Formula & Space group & Case & Method & Result & measured \\
\hline
InHfF$_{7}$ & Cmcm, No. 63 & - & r²SCAN & E$_{f}$ -3.50 eV/atom & - \\
Li2ZnO2 & P-4m2 & - & HSE & calculated smallest direct gap 4.51 eV & - \\
Y$_{5}$Pt$_{4}$ & Pnma, No. 62 & - & r²SCAN & ρ 9.79 g/cm3; formation energy with respect to competing phases 9 meV atom⁻¹; cohesive energy of the solid 6.04 eV/atom; Fermi-level density of states 0.71 per eV per atom & - \\
SnSb2SeS4 & C2/m & no spin & r2SCAN+rVV10 & ρ 4.84 g/cm3; cohesive energy of the solid 3.38 eV/atom & - \\
NaMgN & P4/nmm, No. 129 & - & rev-vdW-DF2 & E$_{f}$ -0.42 eV/atom & - \\
ordered Sr$_{0.5}$Ca$_{0.5}$Tl$_{3}$ & P4/mmm, No. 123 & - & a learned potential, Reuss's bound at 300 K, on a structure that the potential relaxed and DFT didn't & bulk modulus in the Reuss approximation at 300 K computed with a machine-learned force field 38.3 GPa & - \\
TlCaBr$_{3}$ & Cmcm, No. 63 & - & r²SCAN & ρ 4.90 g/cm3; formation energy with respect to competing phases -30 meV atom⁻¹; cohesive energy of the solid 3.43 eV/atom & - \\
Zr5Ge3C & P63/mcm & - & PBEsol, at 300 K with vibrations & vibrationally corrected PBEsol equilibrium volume at 300 K 17.44 Å3/atom & - \\
SbAsO$_{3}$ & Pna2$_{1}$, No. 33 & - & r2SCAN+rVV10 & atomic volume 16.8 Å3/atom & SbAsO3 (P21/c): volume = 16.22 Å³/atom (diffraction) \\
TbSiBO$_{5}$ & P2$_{1}$/c, No. 14 & - & r²SCAN & E$_{f}$ -3.25 eV/atom & - \\
BaMg$_{2}$Tl$_{2}$ & I4/mmm, No. 139 & - & r²SCAN & E$_{f}$ -0.35 eV/atom & - \\
KAlAs2 & P42/mnm & - & r2SCAN+rVV10 & atomic volume 26.4 Å3/atom & - \\
Chevrel-phase LaMo$_{6}$Se$_{8}$ & - & - & r2SCAN+rVV10 & maximum Drude plasma frequency 1.50 eV; ratio of the largest to the intermediate principal plasma frequency 1.7 & - \\
ZnSbAsO$_{6}$ & P312, No. 149 & - & HSE & magnetic moment 0.00 Bohr magnetons per atom & - \\
TiAl3-type Pd$_{3}$In & I4/mmm, No. 139 & - & r²SCAN & atomic volume 16.0 Å3/atom & - \\
Ba2Sn(BO3)2 & C2/m & - & r²SCAN & E$_{f}$ -2.58 eV/atom & - \\